First-principles data

monoclinic titanium nickel silicide (Ti$_3$NiSi$_4$) [Pm], +0.75% uniaxial strain along [001] | PBEsol | calculated band gap: 0.00 eV
hexagonal tungsten sulfide (WS$_2$) [P6$_3$/mmc] | HSE06 | calculated band gap: 1.36 eV; vs measured: band gap 1.4 eV (layered van der Waals crystal, 300 K, ionic liquid-gated ambipolar transistor transfer curves)
Mn2Fe3PdNi4 [P4mm], +1.5% uniaxial strain along [110] | PBE | calculated band gap: 0.00 eV
orthorhombic Pb$_3$F$_5$Cl [Cmc2$_1$], at 4.5 GPa | WC | calculated band gap: 3.67 eV
orthorhombic magnesium cadmium oxide (Mg$_3$Cd$_2$O$_5$) [Immm], +1% biaxial strain in the (001) plane | PBE | calculated band gap: 1.43 eV
orthorhombic Ga$_3$PAs$_2$ [Cmc2$_1$] | mBJ | calculated band gap: 1.76 eV
clinopyroxene MgGeO$_3$ [C2/c], +3.6% uniaxial strain along [001] | PBEsol | calculated band gap: 2.44 eV; vs measured: unstrained MgGeO3 (Pbca): optical gap 5.68 eV (polycrystal, 295 K, diffuse reflectance)
tetragonal KAg$_2$AsO$_4$ [I$\bar{4}$2m] | PBE | calculated band gap: 0.18 eV
tetragonal hafnium titanium oxide (HfTiO$_4$) [I$\bar{4}$m2] | LDA | calculated band gap: 2.24 eV; vs measured: HfTiO4 (orthorhombic, Pbcn): optical gap 3.42 eV (nanostructure, nanocrystalline sputtered film, allowed indirect transition, optical transmission)
monoclinic Mo$_4$S$_5$Se$_3$ [Pm] | PBEsol | calculated band gap: 0.66 eV
CsNiCl3-type CsCdBr$_3$ | GLLB-SC | calculated band gap: 5.04 eV; vs measured: optical gap 4.1 eV (experimental value quoted from earlier work)
SnSi7C8 [R3m], +1.2% shear strain between [0001] and [1-100] | GFN1-xTB (tight binding) | calculated band gap: 1.87 eV
monoclinic BiSbSeTe$_2$ [C2/m], -3% biaxial strain in the (100) plane | PBE+D3(BJ) (remark: doubtful: the gap is so narrow that the bands may be crossed or inverted) | calculated band gap: 0.12 eV
CrB-type YSi [Cmcm], -1.2% biaxial strain in the (100) plane | PBE | calculated band gap: 0.00 eV; vs measured: unstrained YSi (Cmcm): band gap 0 eV (metallic, no gap)
orthorhombic potassium lanthanum tin oxide (KLaSn$_2$O$_6$) [Amm2], -1% biaxial strain in the (010) plane | HSE06@PBE | calculated band gap: 2.87 eV
MnFeSe2 [P-3m1], -2.4% uniaxial strain along [0001] | PBE | calculated band gap: 0.00 eV